{"formula": "ZnCd3SSe3", "sg": "P3m1", "xc": "PBE0-1/3", "calculated Eg (direct) [eV]": 2.797}
{"formula": "CdSe", "sg": "P42/mnm", "case": "+4.5% (100) biaxial strain", "xc": "HSE06", "calculated Eg (direct) [eV]": 1.381, "average in-plane stress (tensile positive) [GPa]": 2.662, "expt.": "unstrained CdSe (P63mc): band gap 1.8 eV (0 K)"}
{"formula": "Na4GaCl5", "sg": "C2/m", "xc": "HSE06", "calculated Eg (direct) [eV]": 4.901}
{"formula": "Cd6S2Se3Te", "sg": "Pm", "case": "+1.6% [001] uniaxial strain", "xc": "LDA", "remark": "doubtful: the gap is so narrow that the bands may be crossed or inverted", "calculated Eg (direct) [eV]": 0.069}
{"formula": "CSe2", "sg": "P42/mnm", "case": "P = 1.5 GPa", "xc": "HSEsol", "calculated Eg (direct) [eV]": 2.482}
{"formula": "GaIn2AlN4", "sg": "I4/mmm", "xc": "HSE06", "remark": "doubtful", "calculated Eg (direct) [eV]": 1.920}
{"formula": "NbLa2LiO6", "sg": "R3", "xc": "BEEF-vdW", "calculated Eg (direct) [eV]": 3.514}
{"formula": "N", "sg": "C2221", "xc": "HSE06+D3", "calculated Eg (direct) [eV]": 9.729, "median optical transition energy [eV]": 13.99, "expt.": "N2 (Pa-3): optical gap 8.5 eV (film, 6 K, VUV absorption)"}